| Crystal | Space group | System | observed | Method | Remark | Result |
|---|---|---|---|---|---|---|
| B1 Cu2 Ga1 Se4 | I-4 | - | - | DFT (PBEsol) | - | volume 18.9 Å3/atom |
| As1 Ga4 In2 N5 | Cm | - | - | DFT (PBE) | - | density of states N(E) averaged over approximately E_F ± 0.4 eV 0.058 states/eV per atom; enthalpy of mixing ΔH_mix from the Cmc21 end members InGa₂N₃ and InGa₂As₃ 141.1 meV atom⁻¹ |
| α-WSi₂ (001) surface | - | d_slab = 11.7 Å | - | DFT (PBEsol) | - | mean nearest-neighbour distance 2.558 Å; height difference between the highest and lowest nuclei in the film 10.28 Å; min. internuclear distance 2.530 Å |
| Br1 Cr1 Li1 P1 (11-20) surface | P3m1 | d_slab = 3.5 Å | - | HSEsol | - | net magnetization 0.75 μB per atom |
| Ag2 Ba1 S4 Sn1 | I222 | - | volume = 24.78 Å³/atom (diffraction) | SevenNet-0 (machine-learned potential) | - | volume 26.1 Å3/atom |
| Ca1 Hf1 Mg4 | P-6m2 | - | - | DFT (r2SCAN) | - | density of states N(E) averaged over approximately E_F ± 0.4 eV 0.877 states/eV per atom |
| Au1 P2 Tl1 (11-20) surface | R3m | d_slab = 8.1 Å | - | DFT (PBEsol) | - | density of states N(E) averaged over approximately E_F ± 0.2 eV 0.543 states/eV per atom |
| B2 TiZn | Pm-3m | (110) surface, 13.2 Å film | - | DFT (PBEsol) | - | vacuum work function 4.63 eV |
| Al1 Co1 Cu1 Ti1 (110) surface | P4mm | d_slab = 4.0 Å | - | DFT (PBEsol) | - | γ_surf 1.82 J/m^2 |
| Ti4TaNbRu6 | I4mm | - | - | DFT (PBE) | - | density of states N(E) averaged over approximately E_F ± 0.4 eV 0.646 states/eV per atom |
| Ba2NaAgCu2O4 | P-1 | - | - | DFT (PBE) | - | mass per unit volume 5.243 g/cm3; mean nearest-neighbour distance 2.059 Å; lattice parameter along the a axis 5.532 Å; average nearest-neighbor distance around Ag (CN = 2) 2.108 Å; average nearest-neighbor distance around Na (CN = 2) 2.325 Å |
| ordered AlSe₀.₅S₀.₅ | P-6m2 | Br_{Se} center, substituted fraction x = 1/8 | - | LAK | - | computed largest spacing between adjacent energy levels near the Fermi level 0.966 eV; computed ε(lowest unoccupied) − ε(highest occupied) 0.340 eV |
| ordered Ge₁.₅Si₁.₅N₄ | P-6 | neutral Hᵢ center, 28-atom cell, μ_i = μ_i(pure element) | - | DFT (r2SCAN) | doubtful: it includes the strain energy of another functional's geometry | defect formation energy 2.98 eV |
| Co1 Ni6 Pt1 Si8 | Pm | - | - | GFN1-xTB (tight binding) | doubtful: it relaxed to a cell whose proportions differ from the given one's by over 8% | bulk elastic modulus 107 GPa |
| Bi1 Sb1 Te3 | - | neutral Te_{Bi} center in a sheet, 20-atom cell, μ_i = μ_i(pure element) | - | PW91 | doubtful: it includes the strain energy of another functional's geometry | defect formation energy 1.21 eV |
| Al9 Nb2 Ta1 | Immm | neutral v_{Nb} center, 36-atom cell, μ_i = μ_i(pure element) | - | DFT (r2SCAN) | - | defect formation energy 2.85 eV |